{"compound": "Y2GaSc9N12", "space_group": "C2/m", "method": "MACE-MPA-0+D3(BJ) (machine-learned potential)", "shear modulus (VRH average) [GPa]": 144.1, "Young's modulus (Voigt–Reuss–Hill average) [GPa]": 345.5, "Γ-point frequency of the computational cell's topmost phonon branch [1/cm]": 675.2, "ΔH_mix relative to YSc3N4 (Cmmm) and GaSc3N4 (Cmmm) [meV per atom]": 18.65, "Poisson's ratio (Hill)": 0.199, "longitudinal sound speed in the polycrystalline material [km/s]": 8.872}
{"compound": "ZrTiSi2O8", "space_group": "P-4m2, #115", "method": "rigid-ion Morse (force field)", "mean atomic volume [Å³ per atom]": 22.1}
{"compound": "Sb2Te3", "space_group": "R-3m, #166", "system": "two-dimensional structure, layer count 3", "method": "PBE+D3", "IP [eV]": 3.72}
{"compound": "B2 RuAl", "space_group": "Pm-3m, #221", "system": "(110) face, 6.4 Å slab", "method": "PBE", "mean NN distance [angstrom]": 2.581, "z_max − z_min of the slab's atomic positions [angstrom]": 4.213, "shortest interatomic distance [angstrom]": 2.575}
{"compound": "L12 YIn3", "method": "PBEsol", "a-axis lattice constant [angstrom]": 4.566, "observed": "a = 4.593 Å"}
{"compound": "zinc-blende AlP", "space_group": "F-43m", "system": "(110) surface, 7.7 Å film", "method": "HSE06", "calculated minimum direct energy gap [eV]": 2.537, "observed": "bulk AlP (F-43m): smallest direct gap = 3.6 eV (298 K, at zone centre)"}
{"compound": "Be4La2YScO10", "space_group": "P1, #1", "method": "SevenNet-l3i5 (machine-learned potential)", "formation enthalpy [eV atom⁻¹]": -3.08}
{"compound": "CdCl2", "space_group": "R-3m, #166", "method": "rev-vdW-DF2", "mean atomic volume [Å³ per atom]": 24.9, "observed": "volume = 24.94 Å³/atom (diffraction)"}
{"compound": "K2NaAlAsP", "space_group": "Ima2", "method": "PBE", "formation enthalpy [eV atom⁻¹]": -0.57}
{"compound": "TaMoS4", "space_group": "Pm", "system": "sheet, 2 layers", "method": "PBE+D3(BJ)", "mean NN distance [angstrom]": 2.423, "thickness between the outermost atoms [angstrom]": 9.054, "average spacing between neighboring layers [angstrom]": 5.912}
{"compound": "Hg2PBr", "space_group": "R3m, #160", "system": "two-dimensional structure, layer count 3", "method": "PBE+D4", "density of states within about 0.2 eV of the Fermi energy [states/eV per atom]": 0.107}
{"compound": "Mg2Cd6S3Se5", "space_group": "Cm", "method": "r2SCAN", "direction-averaged hole mass m_h (harmonic mean) [m_e]": 0.417}
{"compound": "TaMoN2", "space_group": "P3m1", "system": "(11-20) surface, 9.2 Å film", "method": "r2SCAN", "density of states within about 0.2 eV of the Fermi energy [states/eV per atom]": 0.338}
{"compound": "Al2O3", "space_group": "R-3, #148", "system": "(11-20) face, 4.8 Å slab", "method": "PBE", "calculated band-gap energy [eV]": 3.55, "observed": "bulk Al2O3 (phase not stated): band gap = 8.85 eV (perpendicular orientation)"}
{"compound": "CoNiGeSi", "space_group": "P21", "system": "(001) surface, 4.5 Å film", "method": "PBEsol", "vacuum work function [eV]": 4.62}
{"compound": "TiPtSe3Te", "system": "substitutional As impurity at the Te site (As_Te) in a sheet, 1/6 substitution", "method": "PBE", "remark": "doubtful", "vacuum work function [eV]": 4.51}
{"compound": "ZnGa2Se4", "space_group": "I-4, #82", "system": "substitutional Sb impurity at the Zn site (Sb_Zn), doped at 1 in 5, biaxially strained by +3% in the (001) plane", "method": "PBE", "remark": "doubtful", "energy of substitution [eV]": 2.55}
{"compound": "InAlSb2", "space_group": "R3m", "system": "(11-20) surface, 11.1 Å film", "method": "PBEsol", "surface formation energy [J m-2]": 0.54}
{"compound": "CaCd2P2", "space_group": "P-3m1, #164", "system": "(11-20) face, 4.3 Å slab", "method": "PBE", "EA [eV]": 3.49}
{"compound": "TaMoC2", "space_group": "P-6m2, #187", "system": "(11-20) face, 4.4 Å slab", "method": "PBEsol", "vacuum work function [eV]": 4.27}
{"compound": "β-Si3N4", "method": "TPSS", "calculated maximum gap around the Fermi energy [eV]": 4.527, "calculated E_gap (HOMO-LUMO) [eV]": 4.527, "observed": "Si3N4 (amorphous): band gap = 5.0 eV (298 K)"}
{"compound": "ilmenite CdSnO3", "system": "(0001) face, 5.0 Å slab", "method": "PBEsol", "IP [eV]": 6.13}
{"compound": "PbCdS2", "space_group": "Pmn21, #31", "system": "(100) face, 3.9 Å slab", "method": "PBEsol", "IP [eV]": 5.23}
{"compound": "Ag2Au3In5", "space_group": "Pm, #6", "method": "r2SCAN", "mean bond length at the Ag site for 10-fold coordination [angstrom]": 2.960, "mean bond length at the Au site for 10-fold coordination [angstrom]": 2.997}